| formula | space group | case | experiment | theory | remark | result |
|---|---|---|---|---|---|---|
| Mo2Si | I4/mcm | - | - | DFT-LDA | - | atomic volume 14.0 Å3/atom |
| Sn2Ge2SSe3 | Pm | +3% biaxial strain in the (001) plane | - | r2SCAN+rVV10 | - | d_max from Sn to its first coordination shell 2.757 Å; out-of-plane strain normal to (001) -1.908 % |
| Sr3BaO4 | Pm-3m | +1% equibiaxial strain in (001) | - | optB88-vdW | without LO-TO splitting | highest optical phonon frequency at Γ 317 cm^-1 |
| LaZnSi | Imma | - | - | HSE | - | calculated band gap 0.00 eV |
| 1T-TaTe2 | P-3m1 | - | TaTe2 (C2/m): band gap 0 eV (metallic, no gap) | LDA (VWN) | - | calculated band gap 0.00 eV |
| SnInAlSrO6 | R3 | - | - | GGA-PBEsol | - | modulus of rigidity (Hill average) 67.02 GPa; Young's modulus (Voigt–Reuss–Hill average) 174.9 GPa; second-order elastic constant C11 278.3 GPa; second-order elastic constant C12 126.1 GPa; second-order elastic constant C13 81.74 GPa; second-order elastic constant C33 225.8 GPa |
| NiIr5 | P4/mmm | - | - | r2SCAN+SOC | - | atomic volume 13.6 Å3/atom |
| CuPdSc | I4mm | - | - | r2SCAN+SOC | - | atomic volume 15.8 Å3/atom |
| Hg5CdS4Te2 | P3m1 | +3% uniaxial deformation along [11-20], cell otherwise fixed | - | PET-MAD-S 1.6+D3(BJ) (machine-learned potential) | - | lowest ω_opt(Γ) (< 0 if imaginary) 14.91 cm^-1 |
| CdGeIn4O8 | R3m | - | - | r²SCAN | - | B0 114 GPa |
| GaIn2ScN4 | P3m1 | - | - | r²SCAN | - | lattice parameter along the a axis 3.445 Å; lattice parameter c 11.09 Å; density 5.834 g cm⁻³; mean distance to the closest neighbouring atom 2.057 Å |
| Cs2K2SSe | P4mm | - | - | PET-OMat-S (machine-learned potential) | without LO-TO splitting | highest optical phonon frequency at Γ 189 cm^-1 |